formula & space group & system & method & remark & result & experimental value \\
\hline
Ga$_6$P$_5$As & P3m1 & under biaxial strain of +2% in the (0001) plane, other dimensions fixed & PBE & - & mean nearest-neighbor separation 2.417 Å; d$_{min}$(As–first shell) 2.467 Å; maximum distance from As to its first-shell neighbors 2.504 Å & - \\
ZnAl & R$\bar{3}$m & - & WC & - & density of states within about 0.2 eV of the Fermi energy 0.315 states/eV per atom; average Fermi velocity 14.41 10⁵ m/s & - \\
ZrTi$_3$O$_8$ & C2/m & - & LDA & - & cell volume per atom 10.7 Å^3/atom & - \\
t-Se & - & (0001)-plane biaxial strain: -2.4% & LDA & - & softest optical mode frequency at q = 0 (negative if unstable) 135.2 cm⁻¹ & - \\
LaRu$_3$Si$_2$ & P6/mmm & external pressure of 8 GPa & CHGNet 0.3.0 (machine-learned potential) & without LO-TO splitting & maximum zone-center phonon frequency (no LO-TO splitting) 370 cm⁻¹ & - \\
AuSn2Sb2 & Aea2 & - & optB88-vdW & - & calculated E$_{gap}$ 0.00 eV & - \\
W$_2$CrO$_9$ & Cmmm & - & r²SCAN & - & density of states within about 0.4 eV of the Fermi energy 0.196 states/eV per atom & - \\
Ga6PAs5 & P3m1 & - & r²SCAN & - & hole effective mass (harmonic mean over directions) 0.141 m₀ & - \\
ScCu$_2$InO$_4$ & P$\bar{3}$m1 & ε_[1$\bar{1}$00] = -1%, uniaxial & PBE & doubtful & hole effective mass (harmonic mean over directions) 1.419 m₀ & - \\
Li$_2$TaNbO$_6$ & R3 & (0001)-plane biaxial strain: +1.6% & mBJ & - & calculated smallest direct gap 4.410 eV & - \\
ScYAl2O6 & P-3m1 & at 2.5 GPa & PBE & - & cell volume per atom 11.2 Å^3/atom & - \\
LiSbS$_2$ & R$\bar{3}$m & ε_[11$\bar{2}$0] = -1%, uniaxial & PBE0@PBE & - & calculated E$_{gap}$ 1.99 eV & - \\
Ta$_3$S$_5$Te & - & two-dimensional structure, under an in-plane biaxial strain of +4% & LDA & doubtful & WF 5.42 eV & - \\
W$_3$MoSe$_2$Te$_6$ & Pm & under biaxial strain of +1% in the (001) plane, other dimensions fixed & optB88-vdW & - & calculated E$_{gap}$ 0.00 eV & - \\
Pt$_5$Pd$_3$Si$_8$ & Pm & - & PBE & - & cell volume per atom 15.3 Å^3/atom & - \\
MgHgSe$_2$ & P6$_3$mc & - & PET-MAD-S 1.6 (machine-learned potential) & - & softest optical mode frequency at q = 0 (negative if unstable) 22.63 cm⁻¹ & - \\
Ru$_2$RhCo & P2/m & - & PBE & - & density of states within about 0.2 eV of the Fermi energy 1.129 states/eV per atom; average Fermi velocity 4.613 10⁵ m/s & - \\
Nb4C3N & Pm-3m & - & PET-OMat-S (machine-learned potential) & - & formation energy -0.63 eV per atom & - \\
ZrTaWN$_3$ & P3m1 & external pressure of 5 GPa & r²SCAN & - & calculated E$_{gap}$ 0.00 eV & - \\
BiTeCl & P63mc & - & LDA & - & formation energy -0.65 eV per atom & formation enthalpy = -165 kJ/mol, or -0.571 eV per atom (give or take 0.023, at 298 K, from vapour pressures) \\
Ga$_2$NP & P4/mmm & - & RPBE & - & calculated E$_{gap}$ 0.00 eV & - \\
HfZr3O8 & Pmmm & at 3 GPa & PBE0 & - & calculated smallest direct gap 5.809 eV & - \\
In4Se3S & P3m1 & - & PET-OMAD-S+D3(BJ) (machine-learned potential) & - & formation energy -0.46 eV per atom & - \\
Pb$_2$HfSnO$_6$ & P4/mmm & external pressure of 5 GPa & r²SCAN & - & a-axis length 4.074 Å; lattice parameter c 8.089 Å; density ρ 9.990 g/cc; mean nearest-neighbor separation 2.192 Å; d$_{min}$(Hf–first shell) 2.037 Å; maximum distance from Hf to its first-shell neighbors 2.037 Å & - \\
LiAgB$_2$C$_2$ & P$\bar{3}$m1 & - & r²SCAN & - & density of states within about 0.2 eV of the Fermi energy 0.047 states/eV per atom; elastic stiffness coefficient c$_{11}$ 584.7 GPa; elastic stiffness coefficient c$_{12}$ 121.4 GPa; elastic stiffness coefficient c$_{13}$ 32.41 GPa; elastic stiffness coefficient c$_{33}$ 202.3 GPa; elastic stiffness coefficient c$_{44}$ -69.58 GPa & - \\
spinel Na$_2$WO$_4$ & - & (001)-plane biaxial strain: +2.4% & PBEsol & - & calculated E$_{gap}$ 4.80 eV & - \\
Mg₂PbAsBr₃ & P4/mmm & - & PET-OMat-S (machine-learned potential) & - & cell volume per atom 28.3 Å^3/atom & - \\
CdZn$_5$O$_6$ & Pmm2 & (001)-plane biaxial strain: +0.8% & PBE & - & a-axis length 3.347 Å; lattice parameter b 10.13 Å; lattice parameter c 4.639 Å; density ρ 5.650 g/cc; mean nearest-neighbor separation 2.023 Å; d$_{min}$(Zn–first shell) 1.995 Å & - \\
hexagonal WN & P$\bar{6}$m2 & (0001)-plane biaxial strain: +1.6% & SevenNet-l3i5 (machine-learned potential) & - & total energy per atom referenced to zero strain 9.624 meV atom⁻¹; mean in-plane stress (negative in compression) 8.956 GPa & - \\
Fe$_2$CoNi & P$\bar{6}$m2 & - & LDA & - & density of states within about 0.2 eV of the Fermi energy 1.701 states/eV per atom; average Fermi velocity 2.089 10⁵ m/s; near-E$_F$ spin polarization 25.98 %; maximum local spin moment 1.711 μ_B & - \\
CsHClF & Ima2 & - & HSE06 & - & calculated E$_{gap}$ 6.63 eV & - \\
HfCoNiSi$_2$ & P4$_2$/mmc & - & r²SCAN & - & density of states within about 0.4 eV of the Fermi energy 0.406 states/eV per atom; near-E$_F$ spin polarization 7.07 %; maximum local spin moment 0.883 μ_B & - \\